GaSiO₃ [No. 162], +2.25% shear deformation between [0001] and [11-20] by LDA -> theoretical bandgap 3.8 eV
PbSnAs₂ [No. 122] by LDA -> N(E) within ~0.2 eV of EF 0.170 states/eV per atom, elastic stiffness constant C11 102.5 GPa, elastic stiffness constant C12 58.22 GPa, elastic stiffness constant C13 34.24 GPa, elastic stiffness constant C33 22.93 GPa, elastic stiffness constant C44 12.42 GPa
ordered Sn₀.₅Ge₀.₅ [No. 51] by r2SCAN (remark: without LO-TO splitting) -> highest-frequency Γ mode without LO–TO splitting 240 1/cm
Ta₂AlW₆Ti₃ [No. 44] by vdW-DF (remark: doubtful: it includes the strain energy of another functional's geometry) -> enthalpy of mixing ΔH_mix from the Imm2 end members TaW₂Ti and AlW₂Ti 23.91 meV per atom
NaGaO₂ [No. 166], (0001)-plane biaxial strain: +3%, cell clamped out of plane by r2SCAN -> theoretical smallest valence-to-conduction band gap at the same k-point 3.683 eV
ordered Mg₀.₅Zn₀.₅Se [No. 122] by PBEsol -> compression modulus 55 GPa
Hg₄S₂SeTe [No. 8], lattice parameters set to Pb₄S₂SeTe values by HSE06 -> theoretical bandgap 0.0 eV
Pt2CuAl3 [P-3m1] by LDA -> heat of formation -0.8 eV atom⁻¹
LaSO [No. 139] by PBEsol (remark: without LO-TO splitting) -> highest-frequency Γ mode without LO–TO splitting 492 1/cm [experiment: LaSO (Cmce): highest zone-centre phonon 498 cm⁻¹ (powder, Raman)]
CaYPd₆Au₄ [No. 71] by PBEsol -> transverse elastic wave velocity in the polycrystal 2.154 km s⁻¹, Debye temperature from elastic constants 272.6 K
In₅AlAs₃P₃ [No. 156] by PBEsol (remark: doubtful: the gap is so narrow that the bands may be inverted) -> electron effective mass m* 0.03 m_0
ordered Si₀.₇₅Sn₀.₂₅ [No. 221] by r2SCAN (remark: doubtful) -> N(E) within ~0.2 eV of EF 0.361 states/eV per atom